Computed values

1. Hg3ZnTe4 (R3m): PBEsol elastic stiffness constant C44 13.88 GPa, isotropic Poisson ratio (VRH) 0.341, longitudinal wave velocity of the polycrystalline aggregate 2.933 km/s, transverse wave speed cT in a polycrystalline solid 1.441 km/s, Debye temperature from elastic constants 150.3 K
2. post-perovskite Al₂O₃, at a pressure of 3 GPa: HSE06+BSE RI at 589 nm (incl. excitons) 1.845; vs measured: Al2O3 (sapphire, R-3c) at ambient pressure: refractive index 1.762 (mean index)
3. SiI₃At (#31): PET-MAD-S 1.6+D3(BJ) (machine-learned potential) atomic volume 43.3 Å³ per atom
4. Nb₂TiSe₆ (#12): r2SCAN+D3(BJ) average of the 6 shortest interatomic distances from the Ti site 2.550 Å
5. Cs2AuBi (Cmcm): r²SCAN transverse wave speed cT in a polycrystalline solid 0.817 km/s, Debye temperature from elastic constants 77.08 K
6. Co2Al3Ni3 (Pm): r²SCAN atomic volume 11.6 Å³ per atom
7. Sr₂MoO₄ (#139), with the lattice vectors of Sr₂VO₄: r²SCAN calculated bandgap energy 0.00 eV; vs measured: unstrained Sr2MoO4 (I4/mmm): band gap 0 eV (a metal, no gap)
8. NaScW2O8 (P-3m1), on the lattice of NaAlW2O8: HSE06+BSE Eb (lowest direct exciton) 1.378 eV, optical gap (lowest bright exciton) 4.555 eV, energy at which optical absorption first reaches 10 per micrometre 4.731 eV, reflectance R at λ = 589 nm 10.84 %, refractive index at a wavelength of 589 nm 1.982
9. Ga₆SeTe₈ (#156): LDA (remark: doubtful: it includes the strain energy of another functional's geometry) ΔHf -0.21 eV per atom
10. ZrS₂I₂ (#2): SevenNet-0+D3(BJ) (machine-learned potential) ΔHf -1.19 eV per atom
11. FeCuSbAsSe6 (R3): PBEsol magnetization M 0.10 Bohr magnetons per atom
12. Cd3Zn5S6Te2 (P3m1): HISS+SOC atomic volume 23.8 Å³ per atom
13. TaCoSe5 (Cmcm), +2.25% uniaxial strain along [100]: r2SCAN+rVV10 atomic volume 21.0 Å³ per atom
14. KMnOSe (P4/nmm): r²SCAN (remark: not the ground state) volumetric mass density 3.577 g/cm³, average nearest-neighbour interatomic distance 2.395 Å, cell length a 4.096 Å, unit-cell parameter c 10.46 Å, average of the 8 shortest interatomic distances from the K site 2.982 Å
15. Pd₃Si₄ (#12), (001)-plane biaxial strain: +2%: N12 calculated bandgap energy 0.00 eV
16. Ag5BiO5 (C2/m): r²SCAN cell length a 11.44 Å, lattice parameter b 4.405 Å, unit-cell parameter c 7.112 Å, volumetric mass density 8.581 g/cm³, average nearest-neighbour interatomic distance 2.201 Å, conventional unit cell angle β 116.5 deg